DFT results

formula	space group	case	functional	result	lab value
CsLaS2	R-3m, no. 166	-	DD-r2SCANH with spin-orbit coupling	excess of the smallest direct bandgap over the fundamental bandgap at the DD-r2SCANH level 0.19 eV	-
Pb2TiGeO6	I4mm, no. 107	-	HSE06	calculated band gap Eg 3.39 eV	-
Na2Be3Al2F14	P21	-	r2SCAN+rVV10	D_calc 2.45 g/cc; E_hull (compound itself excluded from the hull) 19 meV/atom; cohesive energy 5.19 eV atom⁻¹	-
ScIr3B	Pm-3m, no. 221	-	r2SCAN	volume per atom 14.0 Å³/atom	volume 12.79 Å³/atom (diffraction)
Li2ZnTeSe	R3m, no. 160	-	at 0 K, r2SCAN	max. clamped EO coefficient rij 2.10 pm/V; maximum clamped electro-optic figure of merit n³r 28.4 pm/V; largest clamped electro-optic figure of merit n³r/ε with ε along the field 3.25 pm/V	-
HoScB4	Pmmm, no. 47	-	a learned potential, Reuss's bound at 300 K, on a structure that the potential relaxed and DFT didn't	KR (300 K, MLIP) 176.4 GPa	-
ScRh6SiP3	P-6, no. 174	-	r2SCAN	magnetization M 0.00 μ_B/atom	-
Mo2CH	I4_1/amd, no. 141	-	PBEsol with the coupling to phonons	electronic heat capacity coefficient γel 7.61 mJ/(mol K²)	-
HfTa15O35	Pm	-	r2SCAN	calculated band gap Eg 0.00 eV	-
CN	Pnnm, no. 58	-	r2SCAN	high-frequency dielectric constant ε∞ 5.05; lowest zone-centre optical mode frequency 298 cm⁻¹; ω_max(Γ) with LO–TO splitting 1413 cm⁻¹; mean polar phonon frequency 845 cm⁻¹	-
Ti2NbAl	Fm-3m, no. 225	-	PBEsol, Reuss's bound at 300 K	PBEsol Reuss bulk modulus KR at 300 K 135 GPa	-
RhIr2	I4/mmm	-	time-dependent LDA	main peak position of the TDDFT energy-loss function 32.8 eV	-
SrY2Te2Br4	C2/m, no. 12	-	r2SCAN	D_calc 4.11 g/cc; E_hull (compound itself excluded from the hull) 37 meV/atom; cohesive energy 4.25 eV atom⁻¹	-
Li3Zn	P-3m1, no. 164	wavelength: 300, thickness: 10	r2SCAN	chroma √(a*² + b*²) 3; solar absorptivity of a planar surface 14 %; visible light transmittance of a 10 nm thick film 45 %; width of the spectral range with hyperbolic behavior 0.00 eV	-
Lu3GaZr2F20	C2/c, no. 15	-	HSE06	calculated minimum direct band gap 8.44 eV	-
chlorargyrite (AgCl)	-	temperature: 300, carriers: holes, doping: 19	strained cells' stresses (r2SCAN+rVV10)	input longitudinal modulus for the AMSET calculation 67 GPa	-
(H3O)Cl	R3m, no. 160	-	r2SCAN+rVV10	D_calc 1.67 g/cc; E_hull (compound itself excluded from the hull) -32 meV/atom; cohesive energy 3.20 eV atom⁻¹	-
SrGaSi	P-6m2	-	PBEsol with the coupling to phonons	electronic heat capacity coefficient γel 7.49 mJ/(mol K²)	-
K3NaP2O6F2	P-3m1	-	r2SCAN+rVV10	static εr 5.5	-
Cu2BeSiSe4	I-4, no. 82	-	r2SCAN	D_calc 5.07 g/cc; E_hull (compound itself excluded from the hull) 2 meV/atom; cohesive energy 3.81 eV atom⁻¹	-
CaTi3N4	R-3m	-	r2SCAN	formation enthalpy -1.79 eV atom⁻¹	-
CsCl-type CuBe	-	-	r2SCAN	volume per atom 9.6 Å³/atom	volume 9.82 Å³/atom (diffraction)
Tc2RhSi2	I4/mmm, no. 139	-	PBEsol	volume per atom 12.9 Å³/atom	-
NaTlB2S6	P1, no. 1	-	r2SCAN	high-frequency dielectric constant ε∞ (r2SCAN) 5.27	-
MgIn	P4/mmm	-	r2SCAN	D_calc 5.11 g/cc; E_hull (compound itself excluded from the hull) -11 meV/atom; cohesive energy 2.19 eV atom⁻¹; DOS(EF) 0.36 per eV per atom	-
KCaTaS4	Pnma, no. 62	-	r2SCAN+rVV10 with independent particles and HSE06's gap, at 589 nm	optical birefringence at λ = 589 nm (provided ħω is below the direct bandgap) 0.131; refractive index n at 589 nm (below the direct band gap) 2.15	-
Nb4B7	P-6m2, no. 187	-	r2SCAN	solar absorptivity of a planar surface 44 %; negative of the ratio of the real to the imaginary part of the permittivity at 633 nm 0.00; spectral reflectance at 633 nm 54 %	-
Nb2CS MAX phase	P63/mmc	-	anisotropic Eliashberg theory in PBEsol	anisotropic Eliashberg Tc 5.2 K	superconducting temperature 5 K (MAX phase)
YbPdTl	P-62m	-	PBEsol, at 300 K with vibrations	vibrationally corrected PBEsol equilibrium volume at 300 K 21.98 Å³/atom	volume 22.35 Å³/atom (diffraction)
Cs2GaReO6	P-1, no. 2	-	r2SCAN	volume per atom 21.5 Å³/atom	-
In2NbS2	R3m, no. 160	wavelength: 633, thickness: 10	r2SCAN	reflectance difference between polarizations at 633 nm 24 points	-
RbGeCl3	Pna2_1, no. 33	-	at 0 K, r2SCAN	max. clamped EO coefficient rij 15.85 pm/V; largest n³r at constant strain 87.7 pm/V; clamped n³r/ε in the optimal direction (ε parallel to the applied field) 11.11 pm/V	-